First-principles data

ordered TaPtSe2.5Te1.5 (space group P3m1, no. 156), substitutional P on the Se site (site 5 of 5), site fraction 1/20 by HISS => DOS within ~0.4 eV of EF 0.292 states/eV per atom
B5P2AsSb2(100) surface (space group C2, no. 5), 15.3 Å slab by rVV10 (remark: doubtful: it includes the strain energy of another functional's geometry) => γ_surf 1.82 J/m2
Ti2BN(001) surface (space group Cmcm, no. 63), 4.5 Å slab by HSE06 hybrid DFT => vacuum work function 3.47 eV
Pd3Mg2Sb (space group P-3m1, no. 164) by DFT (PBEsol) => heat of formation -0.65 eV/atom
AlCu2Sc3 (space group P4/mmm, no. 123) by PET-OMat-S (machine-learned potential) => Hill-averaged shear modulus GH 40.14 GPa, polycrystalline Young's modulus (Hill) 103.6 GPa, elastic tensor component C11 114.7 GPa, elastic tensor component C12 62.87 GPa, elastic tensor component C13 70.86 GPa, elastic tensor component C33 104.8 GPa
K2SrThS4 (space group P2/m), neutral K vacancy (site 2 of 2), 48-atom cell, from the pure elements by DFT (PBEsol) => defect formation enthalpy ΔHf 3.86 eV
Rh3W (space group P6_3/mmc, no. 194) by r2SCAN meta-GGA => length of lattice vector a 5.465 angstrom, c 4.342 angstrom; vs expt.: a = 5.453, c = 4.35 Å (diffraction)
SnMnSe4, free-standing 2D crystal by HSE06 hybrid DFT => DOS within ~0.4 eV of EF 0.119 states/eV per atom, spin polarization near EF 21.70 %, highest spin moment of any atom 3.536 μB
CuCa3N2O(110) surface (space group P4/mmm, no. 123), 12.3 Å slab by DFT (PBEsol) => vacuum work function 3.38 eV
YbNiSb (space group F-43m), Cu substituting for Ni, 1 in 8 by optB88-vdW (remark: doubtful: it includes the strain energy of another functional's geometry) => substitution energy -0.19 eV
CdO (space group I4/mcm) by HSE06 hybrid DFT => calculated smallest valence-to-conduction band gap at the same k-point 1.901 eV; vs expt.: CdO (Fm-3m): smallest direct gap = 2.3 eV (approximate)
Mo3Ru2Ni (space group P-6m2), (11-20) surface, 5.4 Å film by DFT (PBEsol) => DOS within ~0.2 eV of EF 1.214 states/eV per atom
ordered Ta0.5Nb0.5NiSi (space group Pmn2_1, no. 31) by HSE06 hybrid DFT => DOS within ~0.4 eV of EF 0.396 states/eV per atom, Hill-averaged shear modulus GH 96.41 GPa, polycrystalline Young's modulus (Hill) 254.0 GPa, ω_max(Γ) of the simulation cell 428.2 cm^-1, Poisson's ratio (Voigt–Reuss–Hill average) 0.318, vL (polycrystal) 6.212 km/s
Pd3Hf, (0001)-oriented film, approx. thickness 12 Å, Pt instead of the outermost Pd by r2SCAN meta-GGA => vacuum work function 5.20 eV
Co4Rh3Ru5 (space group P3m1, no. 156), substitutional Ni on the Co site (next to 6 Co, 3 Rh and 3 Ru), 25% Ni-doped by DFT-LDA => DOS within ~0.4 eV of EF 1.144 states/eV per atom, spin polarization near EF -5.27 %, total magnetization of the cell 4.161 μB, highest spin moment of any atom 1.621 μB
CsO3Br(11-20) surface (space group R3m, no. 160), 9.7 Å slab by r2SCAN meta-GGA => calculated smallest valence-to-conduction band gap at the same k-point 4.761 eV
Sn2O3 (tin sesquioxide) (space group R-3, no. 148) by r2SCAN meta-GGA => calculated band-gap energy 2.73 eV
ZnPbRb2F6 (space group Fm-3m, no. 225), substitutional Br on the F site, site fraction 1/24 by PBEsol+D3(BJ) (remark: doubtful: it includes the strain energy of another functional's geometry) => substitution energy 2.66 eV
Mo2V (space group I4/mmm, no. 139), neutral C at an interstitial site, supercell of 27 atoms by r2SCAN meta-GGA => DOS within ~0.4 eV of EF 0.527 states/eV per atom
Na2LiScCl6 (space group R3), neutral Cl vacancy (site 2 of 2), 40-atom cell, from the pure elements by r2SCAN meta-GGA => defect formation enthalpy ΔHf 4.39 eV
WBa2O5 (space group Pnma, no. 62), substitutional Fe on the W site, site fraction 1/4 by HSE06 hybrid DFT (remark: doubtful) => calculated width of the largest electronic gap close to EF 1.680 eV; vs expt.: undoped WBa2O5 (Pnma): band gap = 3.9 eV (powder, UV-vis diffuse reflectance)
Al2SeSTe (space group Cc, no. 9) by HSE06 hybrid DFT => optical transition energy (median) 6.635 eV
AlGaNiRu (space group Pmmm, no. 47), substitutional Sn on the Al site, site fraction 1/8 by HSE06 hybrid DFT => substitution energy 2.16 eV
ordered CdS0.25Se0.75(010) surface (space group C2/m, no. 12), 9.8 Å slab by MS0 => calculated band-gap energy 0.00 eV